Calculations on orthorhombic CoAg7 in Fmmm with hybrid DFT (HSE06) yield a computed band gap of 0.00 eV.
Calculations on tetragonal HfFeGa5 in P4/mmm (uniaxial [100] strain of -3.6%, laterally clamped) with DFT (PBEsol) yield a computed band gap of 0.00 eV.
Calculations on tetragonal FeSb2 in I4/mcm with HSEsol yield a computed band gap of 0.00 eV. Experiment gives FeSb2 (marcasite, Pnnm) a band gap of 0.03 eV (single crystal, electrical resistivity).
Calculations on Cd3Mg2Te5 in I-4m2 with hybrid DFT (HSE06) yield a computed band gap of 2.15 eV. Experimentally, Cd0.6Mg0.4Te (alloy, F-43m) has a band gap of 2.35 eV (film, 5 K).